Lattice constant c: calculated and measured

### BBr3 (P63/m)
| source | value | notes |
|---|---|---|
| lab | 6.864 Å | BCl3 type, 90 K |
| lab | 6.847 Å | diffraction |
| HSE06+D3 | 7.234 Å | calculated |
| DFT-r2SCAN | 3.142 Å | calculated |

### ZnBr2 (P42/nmc)
| source | value | notes |
|---|---|---|
| lab | 11.4 Å | HgI2 type (C13), tetragonal |
| r²SCAN+D3(BJ) | 11.5 Å | calculated |

### 6H-perovskite Ba3ZnSb2O9
| source | value | notes |
|---|---|---|
| lab | 14.459 Å | 6-layer polytype, 295 K, powder X-ray diffraction |
| lab | 14.45 Å | diffraction |
| DFT-HSE06 | 14.5 Å | calculated |
| DFT-PBE | 14.69 Å | calculated |
| PBE0 | 14.49 Å | calculated |
| DFT-r2SCAN | 14.49 Å | calculated |
| DFT (LDA) | 14.3 Å | calculated |

### ilmenite-type MnNiO3 (R-3)
| source | value | notes |
|---|---|---|
| lab | 13.59 Å | ilmenite, 298 K |
| lab | 13.601 Å | ilmenite, 298 K |
| lab | 13.582 Å | ilmenite |
| DFT-r2SCAN | 13.52 Å | calculated |
| DFT-HSE06 | 13.62 Å | calculated |
| DFT-PBEsol | 13.35 Å | calculated |
| DFT-PBE | 13.59 Å | calculated |

### Ta4N5 (I4/m)
| source | value | notes |
|---|---|---|
| lab | 4.272 Å | - |
| lab | 4.241 Å | tetragonal |
| DFT-PBE | 4.295 Å | calculated |
| DFT-PBEsol | 4.259 Å | calculated |
| DFT-r2SCAN | 4.269 Å | calculated |

### RbFeCl3 (P63/mmc)
| source | value | notes |
|---|---|---|
| lab | 6.02 Å | CsNiCl3 type |
| lab | 5.95 Å | 4.2 K, neutron powder diffraction |
| DFT-r2SCAN | 5.882 Å | calculated |

### GdPdAl (P-62m)
| source | value | notes |
|---|---|---|
| lab | 4.027 Å | 295 K, XRD |
| DFT-PBEsol | 4.016 Å | calculated |

### YSe2 (P4/nmm)
| source | value | notes |
|---|---|---|
| lab | 8.267 Å | single crystal, single-crystal X-ray diffraction |
| DFT-PBEsol | 8.216 Å | calculated |
| DFT-r2SCAN | 8.304 Å | calculated |

### MnSb2O6 (P-31m)
| source | value | notes |
|---|---|---|
| lab | 4.663 Å | 298 K, diffraction |
| DFT-r2SCAN | 4.639 Å | calculated |
| DFT-HSE06 | 4.687 Å | calculated |

### KSnSb (P63mc)
| source | value | notes |
|---|---|---|
| lab | 13.15 Å | experimental value quoted from Lii and Haushalter |
| DFT-PBEsol | 13.01 Å | calculated |
| DFT-r2SCAN | 13.1 Å | calculated |

### CePdAs (P63/mmc)
| source | value | notes |
|---|---|---|
| lab | 7.812 Å | - |
| DFT-PBEsol | 7.688 Å | calculated |

### SmRuSi (P4/nmm)
| source | value | notes |
|---|---|---|
| lab | 6.686 Å | diffraction |
| DFT-PBE | 6.802 Å | calculated |
| DFT-PBEsol | 6.677 Å | calculated |